Simulation summary

crystal; symmetry; case; measured; functional; result
RbSrCrO3; Cmce, no. 64; -; -; PBE+U; net magnetic moment 0.00 μB/atom
Cd2OS; P3m1; +3.6% biaxial strain in the (0001) plane, other dimensions held; -; optB86b-vdW; calculated band gap 0.00 eV
In2GaSb3; Imm2, no. 44; -; -; DFT-PBEsol; volume 32.5 Å³/atom
Ba2SrHfTi2O9; Cmmm, no. 65; +2% biaxial strain in (001), no Poisson relaxation; -; DFT-r2SCAN; calculated smallest direct gap 2.566 eV
ZrSn3S6Te2; Cm, no. 8; +1.2% isotropic strain within the (001) plane; -; DFT-PBE; "longest distance from Zr to its first shell of neighbours 2.591 Å; strain normal to the (001) plane -0.489 %"
Zn3S2Se; C222, no. 21; +1.2% uniaxial strain parallel to [010]; -; PET-MAD-S 1.6+D3(BJ) (machine-learned potential); "energy relative to the unstrained cell 0.835 meV/atom; uniaxial stress, positive in tension 1.215 GPa"
Pb2ZrTiO6; P4mm; -; -; DFT-PBEsol; mean electron effective mass 0.90 m_e
SnTiO3; Imma, no. 74; -; -; MACE-MPA-0 (machine-learned potential); formation energy -2.36 eV/atom
TiWAl2; Pmmm; -; -; DFT-PBEsol; lowest optical phonon at the zone centre (negative if imaginary) 32.45 cm⁻¹
Ga2PSb; P-4m2, no. 115; +1% isotropic strain within the (001) plane; -; PET-MAD-S 1.6 (machine-learned potential); lowest optical phonon at the zone centre (negative if imaginary) 79.54 cm⁻¹
CeRuPO; P4/nmm; at 20 GPa; CeRuPO (P4/nmm) at ambient pressure: a = 4.026, c = 8.256 Å (powder); DFT-PBEsol; "lattice constant a 3.885 Å; lattice constant c 7.330 Å; density 8.650 g/cm³; mean distance to the nearest neighbour 2.268 Å; shortest distance from P to its first shell of neighbours 2.278 Å; longest distance from P to its first shell of neighbours 2.278 Å"
rock salt lutetium monoselenide; Fm-3m, no. 225; -; -; r2SCAN+D4; "density of states within about 0.2 eV of the Fermi level 0.447 states/eV per atom; mean Fermi velocity 9.154 10⁵ m/s"
stannite Cu2HgSiTe4; -; +1.5% uniaxial strain parallel to [110]; "unstrained Cu2HgSiTe4 (stannite, I-42m): a = 6.092, c = 11.831 Å (300 K); unstrained Cu2HgSiTe4 (tetragonal, I-42m): density 6.5416 g/cm³ (calculated from X-ray cell)"; DFT-r2SCAN; "lattice constant a 6.200 Å; lattice constant c 11.73 Å; density 6.380 g/cm³; mean distance to the nearest neighbour 2.599 Å; shortest distance from Cu to its first shell of neighbours 2.574 Å; longest distance from Cu to its first shell of neighbours 2.581 Å"
Pb2ZrSnO6; R3m; -1.6% biaxial strain in the (0001) plane; -; DFT (LDA); strain normal to the (0001) plane 1.455 %
LaIr3Si2; P6/mmm, no. 191; -1% isotropic strain within the (0001) plane; -; DFT-r2SCAN; volume 16.6 Å³/atom
cubic yttrium sesquioxide; Ia-3, no. 206; +2.4% biaxial strain in (001), no Poisson relaxation; -; DFT-PBEsol; "energy relative to the unstrained cell 15.96 meV/atom; mean in-plane stress, positive in tension 7.218 GPa"